Computed values

At the GGA-PBE level, monoclinic Pb₃Si₄Ge₇ in Cm (keeping the Sn₃Si₄Ge₇ lattice) shows a calculated band gap of 0.00 eV.
According to PBE+D4, BiGaO3 in C2/m (-0.8% uniaxial strain along [001]) has a calculated band gap of 1.70 eV.
At the HSE06@PBE level, Ag3BiS3 in R3c shows a calculated band gap of 1.61 eV.
At the HSE06@PBE level, scheelite HfGeO₄ (+2.25% strain along [110], no Poisson relaxation) shows a calculated band gap of 5.67 eV.
According to GGA-PBEsol, tetragonal HfO₂ (+1% [001] uniaxial strain) has a calculated band gap of 4.62 eV. As measured, unstrained HfO2 (monoclinic, P21/c) has a band gap of 5.8 eV.
At the PBE+D3(BJ) level, trigonal Hf₂VSnSe₈ in P3̄m1 (+1.5% shear, axes [112̄0] and [11̄00]) shows a calculated band gap of 0.00 eV.
At the r²SCAN level, Mg3RuC4 in Immm shows a calculated band gap of 0.00 eV.
At the HSE06@PBE level, monoclinic ordered LiTa₀.₅Nb₀.₅O₃ in C2 (+1.5% strain along [010], no Poisson relaxation) shows a calculated band gap of 5.74 eV.
At the GGA-PBE level, orthorhombic LuTaO₄ in Pmn2₁ (keeping the ScTaO₄ lattice) shows a calculated band gap of 4.50 eV.
According to B3PW91, trigonal ordered InAs₀.₅Sb₀.₅ in P3m1 (at 3 GPa) has a calculated band gap of 0.00 eV. Measurements on InAs0.5Sb0.5 (alloy, zinc blende, F-43m) find a band gap of 0.11 eV (film, 5 K, magneto-infrared transmission).
At the HSE06@PBE level, orthorhombic Cd₂HgS₃ in Imm2 (-2.25% biaxial strain parallel to (001), zero out-of-plane strain) shows a calculated band gap of 1.53 eV.
According to GGA-PBE, hexagonal ordered Sn₀.₅Si₀.₅C in P6₃mc (+1.5% shear, axes [11̄00] and [0001]) has a calculated band gap of 1.12 eV.
According to GGA-PBEsol, monoclinic Ge₂COS in Cc (+1.5% biaxial strain parallel to (001), zero out-of-plane strain) has a calculated band gap of 1.37 eV.
At the HSE level, monoclinic MnSbS₂Br in C2/m (ferromagnetic (001) planes stacked antiferromagnetically) shows a calculated band gap of 2.06 eV.
At the rVV10 level, trigonal ordered In₀.₅Al₀.₅Sb in P3m1 shows a calculated band gap of 0.00 eV.
At the GW (G0W0 from PBE) level, tetragonal SiZrO₄ in I4̄m2 (biaxial ε_∥ = -1.2%, (001) plane) shows a calculated band gap of 5.29 eV. When unstrained SiZrO4 (body-centred tetragonal, I41/amd) is measured, the band gap is 6.5 eV (approximate experimental value).
At the GW (G0W0 from PBE) level, zinc-blende ZnS (+3% biaxial strain parallel to (001), zero out-of-plane strain) shows a calculated band gap of 2.79 eV. Experiment gives unstrained ZnS (zincblende, F-43m) a band gap of 3.7 eV (300 K).
According to LDA, tetragonal GeS₂ in P4₂/nmc (biaxial ε_∥ = -3%, (001) plane) has a calculated band gap of 1.04 eV. Experimentally, unstrained GeS2 (phase not stated) has a band gap of 3.4 eV.
At the HSE06@PBE level, NaGaO2 in Pna21 shows a calculated band gap of 4.64 eV.
At the GGA-PBE level, monoclinic ordered Ga₀.₅In₀.₅Sb in Cm shows a calculated band gap of 0.00 eV. Experimentally, Ga0.5In0.5Sb (alloy, F-43m) has a band gap of 0.43 eV.
According to GGA-PBE, cubic TiW in Pm3̄m (-2.4% [111] uniaxial strain) has a calculated band gap of 0.00 eV.
At the GGA-PBEsol level, trigonal ordered Ge₀.₇₅Si₀.₂₅ in P3m1 (remark: doubtful: the gap is so narrow that the bands may be crossed or inverted) shows a calculated band gap of 0.14 eV.
According to GGA-PBE, orthorhombic ordered RbTa₀.₅Nb₀.₅O₃ in Pmm2 has a calculated band gap of 2.32 eV.
At the SCAN level, trigonal Co₃Cu in P3̄m1 (biaxial ε_∥ = +1.5%, (112̄0) plane) shows a calculated band gap of 0.00 eV.
At the PBE0@PBE level, AlGa2N3 in Imm2 (+1.5% biaxial strain in the (001) plane) shows a calculated band gap of 4.29 eV. When AlGa2N3 (alloy, P63mc) is measured, the band gap is 4.09 eV (film, photoluminescence peak).
At the GGA-PBE level, tetragonal TiTaRuAl in P4mm shows a calculated band gap of 0.00 eV.
According to BLYP, rhombohedral ordered Hg₀.₈Zn₀.₂Te in R3m has a calculated band gap of 0.00 eV.
According to PBE0@PBE, SnGeO4 in Cmmm (-2% biaxial strain in the (001) plane) has a calculated band gap of 3.74 eV.
At the LDA level, monoclinic CsAlSiO₄ in C2 shows a calculated band gap of 4.90 eV.
According to r²SCAN, trigonal In₂AlAs₂Sb in P3m1 (-2.4% biaxial strain parallel to (0001), zero out-of-plane strain) has a calculated band gap of 0.00 eV.
According to GW (G0W0 from PBE), tetragonal BaTiO₃ in P4mm has a calculated band gap of 3.33 eV. When it is measured, the band gap is 3.3 eV (tetragonal).
According to GW (G0W0 from PBE), monoclinic In₂GaYN₄ in Pm (+2% strain along [001], no Poisson relaxation) has a calculated band gap of 1.07 eV.